Computed values

MoZnAl2 in I4/mmm, tetragonal by linear response in r2SCAN => EPC constant λ 0.44
TlF in Pbcm, orthorhombic by hybrid DFT (HSE06) => net magnetization 0.00 μB per atom
Lu2NiSn6 in Cmmm, orthorhombic by DFT (r2SCAN) => volume 23.3 A^3/atom; vs measured: volume 23.24 Å³/atom (diffraction)
Bi4O7 in P-1, triclinic by r2SCAN+rVV10 => volume 15.3 A^3/atom; vs measured: volume 15.47 Å³/atom (diffraction)
BiO(IO3) in Pca21 by r2SCAN+D4 (remark: without LO-TO splitting) => highest phonon wavenumber at q = 0 (without LO–TO splitting) 784 cm^-1
CaZrPt in F-43m, cubic, wavelength: 633, thickness: 10 by DFT-PBEsol => plasma energy (minimum over polarisation directions) 4.10 eV, spectral reflectance at 633 nm 61 %, LSPR quality factor −ε′/ε″ (λ = 633 nm) 0.53, lightness index L* 78, CIELAB a* 3, b* 23
NaLaW2O8 in I-4, tetragonal by DFT (r2SCAN) => highest Γ-point phonon frequency without LO–TO splitting 933 cm^-1, position of the strongest Raman peak between 120 and 400 cm⁻¹ 328 cm^-1, Raman efficiency of the most intense line between 120 and 400 cm⁻¹ 132.6 10⁻⁹ per cm and steradian, total Raman scattering efficiency in the 120–400 cm⁻¹ range (excluding LO modes) 397.2 10⁻⁹ per cm and steradian, area of the most intense Raman band in the 120–400 cm⁻¹ range as a percentage of the full-spectrum area 14 %; vs measured: NaLaW2O8 (alloy, I41/a): highest zone-centre phonon 923 cm⁻¹ (300 K, polarized Raman scattering)
K4MgCl6 in R-3c by DD-r2SCANH => calculated band gap 8.65 eV